{"formula": "cobalt blue (CoAl2O4)", "xc": "r2SCAN+U", "bulk elastic modulus [GPa]": 211}
{"formula": "rock-salt ZnO", "xc": "DFT (r2SCAN)", "bulk elastic modulus [GPa]": 193, "observed": "bulk modulus = 191 GPa (powder, 300 K, X-ray P-V-T Birch-Murnaghan fit)"}
{"formula": "olivine-type Mg2SiSe4", "xc": "DFT (r2SCAN)", "bulk elastic modulus [GPa]": 49}
{"formula": "BaMn2Fe4O11", "sg": "No. 9", "xc": "r2SCAN+U", "bulk elastic modulus [GPa]": 167}
{"formula": "K2PbIn2O6", "sg": "No. 12", "xc": "DFT (r2SCAN)", "bulk elastic modulus [GPa]": 76}
{"formula": "Ruddlesden-Popper Sr3Fe2O6", "sg": "I4/mmm", "xc": "r2SCAN+U", "bulk elastic modulus [GPa]": 122}
{"formula": "La2InGa2", "sg": "No. 127", "xc": "DFT (r2SCAN)", "bulk elastic modulus [GPa]": 58}
{"formula": "orthorhombic YNiO3 perovskite", "xc": "DFT (r2SCAN)", "bulk elastic modulus [GPa]": 198}